Computed values

When Mg3S2Se (I4/mmm, no. 139) is calculated with PBEsol (remark: without LO-TO splitting), the top zone-centre optical mode is 277 1/cm. When wurtzite ZnTe (P63mc) is calculated with PBE+D3(BJ), the calculated direct gap E_g,dir is 1.116 eV. In the lab, ZnTe (P63mc) shows a band gap of 2.3 eV (nanostructure, micro-photoluminescence of single nanowires at room temperature).